Computed values

As measured, Sn3O4 (monoclinic, P21/c) has a highest zone-centre phonon of 700 cm⁻¹ (film, 295 K, Raman). We ran DFT (LDA) on Sn3O4 (P21/c) (remark: without LO-TO splitting) and found that its top zone-centre optical mode is 701 cm⁻¹. As measured, AgC2N3 (P3121) has a = 3.601, c = 22.868 Å (single crystal, X-ray diffraction). We ran DFT (r2SCAN) on trigonal AgC2N3 (P3121) and found that its a-axis length is 3.531 Å, its lattice parameter c is 23.85 Å, its volumetric mass density is 3.365 g cm⁻³, its average nearest-neighbor distance ⟨d_NN⟩ is 1.334 Å, its minimum first-shell distance around Ag is 2.054 Å and its distance from Ag to its farthest first-shell neighbor is 2.054 Å. When CsAuCdTe2 (Cmme) is calculated with DFT (LDA), the computed E_g^dir is 1.771 eV. We ran r²SCAN+D3(BJ) on Sn2GeSSe5 (P3m1) (applied [11-20]–[1-100] shear of +3.6%) and found that its wavenumber of the lowest-lying optical phonon at the Brillouin zone centre (negative if imaginary) is 17.36 cm⁻¹. When Ba2TaNbO6 (Fm-3m) is calculated with DFT (r2SCAN), the mean density of states in a window of roughly ±0.4 eV centred on E_F is 0.268 states/eV per atom, the arithmetic mean of the Voigt and Reuss shear moduli is 99.11 GPa, the Young's modulus (Voigt–Reuss–Hill average) is 253.0 GPa, the highest Γ-point phonon frequency of the simulation cell is 706.9 cm⁻¹, the excess enthalpy over a mechanical mixture of Pm-3m BaNbO3 and Pm-3m BaTaO3 is -7.781 meV atom⁻¹ and the Voigt-Reuss-Hill Poisson ratio ν_VRH is 0.276. When Sr2Mg2CdAgSn4 (C222) is calculated with DFT-PBEsol, the compression modulus is 47 GPa. We ran hybrid DFT (HSE06) on Mo5W (P4/mmm) (on the lattice of Ta5W) and found that its computed band gap is 0.00 eV. We ran PET-MAD-S 1.6+D3(BJ) (machine-learned potential) on CdHgSe2 (Cm) (+1.5% biaxial (001) strain at constant perpendicular cell length) (remark: without LO-TO splitting) and found that its top zone-centre optical mode is 177 cm⁻¹.